{"formula": "indium gallium selenide (In3GaSe4)", "sg": "#160", "case": "+1.6% uniaxial strain along [11-20], other dimensions held", "xc": "HSE06+D3(BJ)", "calculated lowest direct band-gap energy E_dir [eV]": 0.969, "elastic strain energy [meV per atom]": 1.699, "longitudinal stress in uniaxial tension (+) or compression (−) [GPa]": 1.244}
{"formula": "Ag3CuAl2 intermetallic", "sg": "#156", "xc": "r²SCAN", "volume [Å³/atom]": 15.9}
{"formula": "Mg2Cd5STe6", "sg": "#160", "case": "-1.2% biaxial strain in the (0001) plane", "xc": "GGA-PBEsol", "volume [Å³/atom]": 32.0}
{"formula": "yttrium scandium gold germanide (YScAu2Ge2)", "sg": "#156", "case": "+0.8% biaxial strain in the (0001) plane", "xc": "GGA-PBEsol", "frequency of the lowest Γ-point optical mode (negative values denote imaginary frequencies) [cm⁻¹]": 69.76}
{"formula": "Cu2Sc2STe3", "sg": "C2", "case": "+1% biaxial strain in the (100) plane", "xc": "r²SCAN", "elastic strain energy [meV per atom]": 1.326, "mean biaxial stress (tension positive) [GPa]": 0.894}
{"formula": "lead germanide (PbGe3)", "sg": "#122", "xc": "HSE06", "remark": "without LO-TO splitting", "highest optical phonon frequency at Γ [cm⁻¹]": 273}
{"formula": "Cu2TlAlSeS3", "sg": "P1", "xc": "GAM", "volume [Å³/atom]": 22.7}
{"formula": "MgZnSSe", "sg": "Cc", "xc": "r²SCAN", "static relative permittivity": 7.7}
{"formula": "yttrium cobalt boride (YCo3B2)", "sg": "#191", "experiment": "volume = 11.01 Å³/atom (diffraction)", "xc": "GGA-PBEsol", "volume [Å³/atom]": 10.5}
{"formula": "CuBC4N4", "sg": "#215", "case": "+1.2% biaxial strain in the (111) plane", "xc": "r2SCAN+D3(BJ)", "calculated lowest direct band-gap energy E_dir [eV]": 3.581}
{"formula": "BaCF", "sg": "#12", "xc": "r²SCAN", "frequency of the lowest Γ-point optical mode (negative values denote imaginary frequencies) [cm⁻¹]": 57.52, "direction-averaged optical dielectric constant": 2.791, "mean long-wavelength refractive index": 1.671}
{"formula": "Sc2Ta3TiFe6", "sg": "I4mm", "xc": "r²SCAN", "volume [Å³/atom]": 14.2}
{"formula": "barium calcium zinc germanide (BaCa3Zn4Ge4)", "sg": "#12", "case": "-2.4% uniaxial strain along [001]", "xc": "r²SCAN", "D(E) averaged from about 0.4 eV below to about 0.4 eV above EF [states/eV per atom]": 0.202, "elastic strain energy [meV per atom]": 5.636, "longitudinal stress in uniaxial tension (+) or compression (−) [GPa]": -3.258}
{"formula": "hafnium nitride (Hf2N)", "sg": "#164", "xc": "r²SCAN", "frequency of the lowest Γ-point optical mode (negative values denote imaginary frequencies) [cm⁻¹]": 113.5}
{"formula": "NbRhCu4 intermetallic", "sg": "#216", "case": "at 9 GPa", "xc": "r²SCAN", "frequency of the lowest Γ-point optical mode (negative values denote imaginary frequencies) [cm⁻¹]": 106.6}
{"formula": "Ga4P2AsSb", "sg": "#111", "xc": "TASK", "hole effective mass mh* harmonically averaged over directions [m_0]": 0.175}
{"formula": "Y6SnGeC2", "sg": "Fm-3m", "xc": "r2SCAN-L", "volume [Å³/atom]": 22.7}
{"formula": "Ag2Cu2InSn intermetallic", "sg": "#107", "xc": "MACE-MPA-0 (machine-learned potential)", "stiffness matrix element C11 [GPa]": 80.24, "stiffness matrix element C12 [GPa]": 42.66, "stiffness matrix element C13 [GPa]": 55.50, "stiffness matrix element C33 [GPa]": 113.3, "stiffness matrix element C44 [GPa]": -2.00}
{"formula": "Pb2CdI6", "sg": "P-31m", "case": "at 1.5 GPa", "xc": "PBEsol+D3", "volume [Å³/atom]": 35.5}
{"formula": "gold chromium sulfide (AuCrS2)", "sg": "#166", "case": "+1% biaxial strain in the (10-10) plane", "experiment": "unstrained AuCrS2 (R3m): volume = 18.78 Å³/atom (diffraction)", "xc": "PET-OMat-S (machine-learned potential)", "volume [Å³/atom]": 19.6}
{"formula": "cadmium zinc selenide (CdZnSe2)", "sg": "#122", "xc": "MACE-MPA-0+D3(BJ) (machine-learned potential)", "volume [Å³/atom]": 25.6}
{"formula": "MgScCuSn intermetallic", "sg": "#216", "xc": "r²SCAN", "unscreened plasma energy averaged over polarisation directions [eV]": 3.828, "direction-averaged ρλ [10⁻¹⁶ Ω m²]": 21.28}
{"formula": "cadmium copper silicide (CdCuSi)", "sg": "#216", "xc": "GGA-PBEsol", "compression modulus [GPa]": 91}
{"formula": "NbRe4", "sg": "I4/mmm", "xc": "GGA-PBEsol", "stiffness matrix element C33 [GPa]": 463.5, "stiffness matrix element C44 [GPa]": 173.2, "unscreened plasma energy averaged over polarisation directions [eV]": 7.981, "intraband plasma frequency ωp (E ∥ ab) [eV]": 8.323, "ωp ∥ c [eV]": 7.247, "direction-averaged ρλ [10⁻¹⁶ Ω m²]": 5.410}
{"formula": "TaTiPd2Cu2Al2", "sg": "#115", "xc": "GGA-PBEsol", "frequency of the lowest Γ-point optical mode (negative values denote imaginary frequencies) [cm⁻¹]": 41.10, "phonon-limited basal-plane resistivity at 300 K [μΩ·cm]": 36.75, "phonon contribution to the c-axis resistivity at 300 K [μΩ·cm]": 38.32, "electron-phonon interaction constant lambda": 0.365, "electron mean free path at 300 K [nm]": 5.326}
{"formula": "copper phosphide (Cu4P)", "sg": "#87", "xc": "LDA", "volume [Å³/atom]": 11.2}
{"formula": "CsYTeSe", "sg": "#160", "xc": "TASK", "remark": "doubtful", "hole effective mass mh* harmonically averaged over directions [m_0]": 0.589}
{"formula": "NaLaVO4", "sg": "P4/nmm", "xc": "r²SCAN", "remark": "not the ground state; without LO-TO splitting", "highest optical phonon frequency at Γ [cm⁻¹]": 960}
{"formula": "NbZn2Al intermetallic", "sg": "#123", "xc": "HSE06", "Debye temperature (elastic) [K]": 486.8}
{"formula": "Ag3VS3Se", "sg": "#160", "xc": "LDA", "remark": "doubtful", "me* [m_0]": 1.83}
{"formula": "indium aluminum arsenide (In5Al3As8)", "sg": "#160", "xc": "optB88-vdW", "remark": "doubtful: the gap is so narrow that the bands may be crossed or inverted", "calculated lowest direct band-gap energy E_dir [eV]": 0.102}
{"formula": "calcium iron silver oxide (Ca2FeAgO6)", "sg": "#148", "xc": "GGA-PBEsol", "magnetization M [μB/atom]": 0.33}